Simulation summary

formula & symmetry & case & functional & remark & result & experiment \\
\hline
Pb$_5$Se$_5$O & #12 & - & DFT (PBEsol) & - & calculated band gap 0.00 eV & - \\
SnSiC$_4$As$_8$ & #215 & - & DFT (PBEsol) & - & near-Fermi-level density of states (DOS, window half-width ≈ 0.4 eV) 0.831 states/eV per atom & - \\
Pd$_3$ZrGe$_2$Si$_2$ & #6 & - & MACE-MPA-0 (machine-learned potential) & doubtful: it relaxed to a cell whose proportions differ from the given one's by over 8% & shear modulus (VRH average) 27.13 GPa; Hill-averaged Young's modulus 75.04 GPa; Poisson's ratio from the Hill-averaged bulk and shear moduli 0.383; v$_L$ (polycrystal) 4.324 km/s; polycrystalline transverse sound velocity 1.884 km/s; Debye temperature Θ$_D$ from the average sound velocity 248.3 K & - \\
Ca$_2$Sr$_2$Si$_3$GeN$_4$ & #6 & - & hybrid DFT (HSE06) & - & volume per atom 16.3 A^3/atom & - \\
Ga2Si2O7 & C2/m & -1.2% uniaxial strain along [001] & HSE06+BSE & - & index of refraction at 589 nm (excitons included) 1.859 & - \\
In$_2$NiAg & #156 & at 8 GPa & PET-OMAD-S (machine-learned potential) & - & volume per atom 17.1 A^3/atom & - \\
Cu2UF6 & P321 & - & DFT (PBEsol) & - & volume per atom 12.2 A^3/atom & - \\
rock salt SrO & - & - & DFT (PBEsol) & - & volume per atom 16.8 A^3/atom & volume 17.19 Å³/atom (298 K, diffraction) \\
AlPtNb & #189 & - & DFT (r2SCAN) & - & density 10.80 g cm⁻³; average nearest-neighbor distance ⟨d$_{NN}$⟩ 2.672 Å; cell parameter a 7.417 Å; unit-cell parameter c 3.049 Å; ⟨d$_{NN}$⟩ (Al site, 12-fold coordination) 2.861 Å & - \\
Ni$_7$W$_6$ & #166 & - & r2SCAN-L & - & near-Fermi-level density of states (DOS, window half-width ≈ 0.4 eV) 1.072 states/eV per atom & - \\
RhCo$_3$Ir$_2$ & #25 & - & MS1 & doubtful: it includes the strain energy of another functional's geometry & ΔH$_f$ -0.02 eV per atom & - \\
ZnAg$_2$SiSe$_2$Te$_2$ & #5 & -1% axial strain in the [100] direction & DFT (r2SCAN) & - & energy difference ΔE with respect to the unstrained lattice 0.358 meV atom⁻¹; stress along the uniaxial loading direction (positive for tension) -0.416 GPa & - \\
MoNbS$_4$ & #10 & - & r2SCAN+D3(BJ) & doubtful: the result may have an error that comes from the set-up or the analysis & optical reflectivity at a wavelength of 589 nm 25.88 %; refractive index n (λ = 589 nm) 1.751; Im(ñ) at 589 nm 1.372 & - \\
Ga4Al2As3P3 & P3m1 & - & DFT (r2SCAN) & - & m$_h$* (harmonic average over directions) 0.229 m₀; shear modulus (VRH average) 50.93 GPa; Hill-averaged Young's modulus 126.4 GPa; elastic stiffness constant C$_{11}$ 158.5 GPa; elastic stiffness constant C$_{12}$ 47.77 GPa & - \\
Ag$_5$PO$_4$F$_2$ & #38 & +3% axial strain in the [100] direction & hybrid DFT (HSE06) & - & cell parameter a 7.013 Å; lattice parameter b 9.048 Å; unit-cell parameter c 5.513 Å; density 6.383 g cm⁻³; average nearest-neighbor distance ⟨d$_{NN}$⟩ 2.003 Å; minimum distance from F to its nearest neighbors 2.329 Å & - \\
BaAsF & #63 & - & DFT (r2SCAN) & - & ΔH$_f$ -2.60 eV per atom & - \\